Simulation summary

Within DFT-PBE, KFeAuAs2 [I-4m2] is found to have a mean atomic volume of 23.2 A^3/atom. Within r2SCAN+rVV10, orthorhombic Tl$_4$HgTe$_2$Se [Iba2, #45] is found to have a mean atomic volume of 31.3 A^3/atom. Within DFT-r2SCAN, HgZrF6 [I41/amd] is found to have a mean atomic volume of 13.1 A^3/atom. Within DFT-r2SCAN, orthorhombic Sr$_2$Pd [Pnma, #62] is found to have a mean atomic volume of 32.7 A^3/atom. Within DFT-r2SCAN, orthorhombic Li$_2$CrMoO$_4$ [Pmc2$_1$, #26] is found to have a mean atomic volume of 9.0 A^3/atom. trigonal Mg$_2$Hf$_7$Os$_3$Rh$_6$ [P-3m1, #164] was studied in DFT-PBE, where its mean atomic volume equals 16.9 A^3/atom. triclinic P$_4$S$_5$I$_2$ [P1, #1] was studied in r2SCAN+rVV10, where its mean atomic volume equals 29.3 A^3/atom. Within DFT-r2SCAN, hexagonal LuTa$_2$WB$_8$ [P6/mmm, #191] is found to have a mean atomic volume of 9.4 A^3/atom. orthorhombic AgVO$_3$ [Pnma, #62] was studied in r2SCAN+U, where its mean atomic volume equals 14.5 A^3/atom. When AgVO3 (C2/c) is measured, the volume is 14.08 Å³/atom (diffraction). Within DFT-r2SCAN, beta-Mg$_2$Si is found to have a mean atomic volume of 21.2 A^3/atom. As measured, it has a volume of 21.22 Å³/atom (diffraction). triclinic (SCl$_2$)(POCl$_3$) [P-1, #2] was studied in r2SCAN+D4, where its mean atomic volume equals 25.6 A^3/atom. Within DFT-PBE, cubic LiCo$_2$ [Fd-3m, #227] is found to have a mean atomic volume of 12.6 A^3/atom. cubic Ba$_2$MgReO$_6$ [Fm-3m, #225] was studied in DFT-PBE, where its mean atomic volume equals 13.5 A^3/atom. Experiment gives it a volume of 13.21 Å³/atom (diffraction). Within DFT-r2SCAN, hexagonal Nb$_3$S$_7$ [P-6, #174] is found to have a mean atomic volume of 22.4 A^3/atom. Ru6CeB3 [P-6] was studied in DFT-r2SCAN, where its mean atomic volume equals 13.1 A^3/atom. Within DFT-r2SCAN, hexagonal Ca(OH)Cl [P6$_3$mc, #186] is found to have a mean atomic volume of 15.9 A^3/atom.